{"compound": "trigonal Li4ZnSi3", "space_group": "P3m1, no. 156", "method": "r²SCAN+rVV10", "volume [Å³/atom]": 15}
{"compound": "rhombohedral YGaTe2", "space_group": "R-3m, no. 166", "method": "DFT-r2SCAN", "volume [Å³/atom]": 31}
{"compound": "rhombohedral RaSeCl6", "space_group": "R-3m, no. 166", "method": "r²SCAN+rVV10", "volume [Å³/atom]": 27}
{"compound": "monoclinic NiBi6I", "space_group": "C2/m, no. 12", "method": "r²SCAN+rVV10", "volume [Å³/atom]": 34}
{"compound": "B1 RbF", "method": "DFT-r2SCAN", "volume [Å³/atom]": 22, "lab value": "volume = 22.43 Å³/atom (diffraction)"}
{"compound": "ScZr2S4", "space_group": "P4/mmm", "method": "DFT-r2SCAN", "volume [Å³/atom]": 20}
{"compound": "hexagonal SrAuZn", "space_group": "P-6m2, no. 187", "method": "DFT-PBEsol", "volume [Å³/atom]": 24}
{"compound": "tetragonal Hf2Pb", "space_group": "I4/mmm, no. 139", "method": "DFT-PBEsol", "volume [Å³/atom]": 22}
{"compound": "orthorhombic Sn4OSe3", "space_group": "Pmn21, no. 31", "method": "r²SCAN+rVV10", "volume [Å³/atom]": 25}
{"compound": "tetragonal Al4SiS4", "space_group": "I-4, no. 82", "method": "r²SCAN+rVV10", "volume [Å³/atom]": 22}
{"compound": "rhombohedral NaCaPtAl", "space_group": "R3m, no. 160", "method": "DFT-r2SCAN", "volume [Å³/atom]": 28}
{"compound": "rhombohedral Ba3Au", "space_group": "R-3m, no. 166", "method": "DFT-r2SCAN", "volume [Å³/atom]": 55}
{"compound": "α-Sr2P2O7", "method": "DFT-r2SCAN", "volume [Å³/atom]": 14, "lab value": "volume = 14.34 Å³/atom (diffraction)"}
{"compound": "tetragonal SrBiI", "space_group": "P4/nmm, no. 129", "method": "rev-vdW-DF2", "volume [Å³/atom]": 35}
{"compound": "monoclinic BeAs2O6", "space_group": "C2, no. 5", "method": "DFT-r2SCAN", "volume [Å³/atom]": 12}
{"compound": "tetragonal BaZn2Al2", "space_group": "I4/mmm, no. 139", "method": "DFT-r2SCAN", "volume [Å³/atom]": 22}